Simulation summary

We ran r2SCAN on La-123 (La-123) (at 5 GPa) and found that its longest O bond length in the first coordination shell is 1.961 Å and its volumetric change is -3.624 %.
We ran HSE03 on AlLa2O6Sc (P4/mmm, No. 123) (at 7.5 GPa) and found that its theoretical band gap E_g is 4.11 eV.
We ran PBEsol on ordered Cd0.5Zn0.5Se (P63mc, No. 186) and found that its formation enthalpy is -0.59 eV atom⁻¹.
We ran PBE+D3(BJ) on beta-hafnium nitride bromide (R-3m, No. 166) and found that its ρ is 8.284 g/cm^3, its mean nearest-neighbour distance is 2.370 Å, its lattice parameter along the a axis is 3.599 Å, its lattice parameter c is 29.20 Å and its mean distance d_avg of the 6 nearest atoms from the Br site is 3.022 Å. Experiment gives HfNBr (R-3m) a = 3.61, c = 29.294 Å (single crystal, single-crystal X-ray diffraction).
We ran PBE+D3(BJ) on NbReS2Se2 (R3m) (at 3 GPa) and found that its density of states within about 0.2 eV of the Fermi energy is 0.505 states/eV per atom.
We ran RPBE on CsGaO6Re2 (P4/mmm, No. 123) (+3.38% shear strain between [100] and [001]) and found that its magnetization M is 0.03 μB per atom.
We ran MS2 on Ge6SiSn5 (P3m1, No. 156) and found that its mean atomic volume is 27.4 Å3/atom.
When ordered Sr0.5Ca0.5TaO3 (Imm2, No. 44) (-3.6% biaxial strain in the (001) plane) is calculated with PET-OMAD-S (machine-learned potential), the mean atomic volume is 12.0 Å3/atom.
When ordered In0.25Ga0.75P0.5Sb0.5 (R3m, No. 160) is calculated with SevenNet-0 (machine-learned potential), the formation enthalpy is -0.20 eV atom⁻¹.
We ran PET-OMat-S (machine-learned potential) on CoMnPt6 (P4/mmm, No. 123) and found that its lowest optical-branch frequency at the BZ center (negative for an imaginary mode) is 73.17 cm^-1.
When ordered VGe0.25Sn0.75 (Cm, No. 8) is calculated with r²SCAN+rVV10, the mean atomic volume is 19.6 Å3/atom.
We ran HSE06@PBE on AgBiF4 (Cmmm, No. 65) and found that its theoretical band gap E_g is 3.41 eV.